Simulation summary

SnSiO4 [P-421m, #113], (100) surface plane, film 6.8 angstroms in thickness
functional: LAK
ionization energy: 8.1 eV

AlInN2 [P3m1, #156], (11-20) surface plane, film 8.2 angstroms in thickness
functional: DFT (LDA)
surface energy: 1.7 J/m2

L21 NiCo2Ge
functional: PET-OMat-S (machine-learned potential)
elastic constant C11: 188.1 GPa
elastic constant C12: 192.7 GPa
elastic constant C44: 124.0 GPa

fcc metallic rhodium
functional: DFT-PBEsol
volume: 14 Å³/atom
measured: volume = 13.75 Å³/atom (diffraction)

gallium antimonide-I
functional: PBE+D3(BJ)
remark: doubtful: it includes the strain energy of another functional's geometry
formation energy: -0.1 eV/atom
measured: formation enthalpy = -41.8 kJ/mol, or -0.217 eV/atom (298 K)

zirconium tribromide [P63/mcm, #193], Ti_Zr, 25% Ti doping
functional: DFT (LDA)
density of states within about 0.4 eV of the Fermi level: 0.355 states/eV per atom
spin polarisation near the Fermi level: 32.74 %

manganese chromite [F-43m, #216]
functional: DFT-r2SCAN
largest spin moment on one atom: 3.974 μB

TiHf3Se8 [C2/m, #12]
functional: PET-MAD-S 1.6+D3(BJ) (machine-learned potential)
lowest optical phonon at the zone centre (negative if imaginary): 47.10 cm⁻¹

beta-platinum diiodide, (110) surface plane, film 10.3 angstroms in thickness
functional: DFT-PBE
electron affinity: 4.7 eV

AlGaN2 [Cm, #8]
functional: PBE+D3
remark: doubtful: it includes the strain energy of another functional's geometry
formation energy: -1.1 eV/atom

Zr3HfCN3 [Pmmm, #47], neutral V_Hf, supercell of 32 atoms
functional: DFT-PBEsol
density of states within about 0.4 eV of the Fermi level: 0.232 states/eV per atom

tungsten sulfoselenide, 2D sheet
functional: HSE06@PBE
remark: doubtful
electron affinity: 3.3 eV